First-principles data

KBiZr2O6 in #123 | DFT (r2SCAN) | computed E_gap 2.50 eV
ScInAl2N4 in #6, under biaxial strain of +1% in the (100) plane | DFT (PBEsol) | computed E_gap 2.06 eV
rock-salt CeC | DFT (PBEsol) | computed E_gap 0.00 eV
H2TeO4 in #19, under biaxial strain of -0.75% in the (001) plane | SCAN | computed E_gap 2.20 eV
Ba2ZrTiO6 in #225, [001] axis strained uniaxially by +0.5% | optB88-vdW | computed E_gap 2.32 eV; vs experimental value: unstrained Ba2ZrTiO6 (alloy, Pm-3m): band gap = 3.3 eV (diffuse reflectance)
MgCd2ZnTe4 in #8 | HSE06@PBE | computed E_gap 1.84 eV
FeTe in #194 | LAK | computed E_gap 0.00 eV
TiAlCo6 in #123 | DFT (PBE) | computed E_gap 0.00 eV